Simulation summary

Formula	Symmetry	Case	experimental value	Theory	Volume [Å³ per atom]
C26H17F2NO4	P-1	at 6 GPa	C26H17F2NO4 (P-1) at ambient pressure: volume 10.11 Å³/atom (173 K, diffraction)	rVV10	8
RhCo5	C2/m	-	-	DFT-PBEsol	11
BaSrY2O5	P-1	(001)-plane biaxial strain: -0.75%	-	DFT-PBEsol	16
SbAlCl6	C2/m	-	-	HSE06+D3	32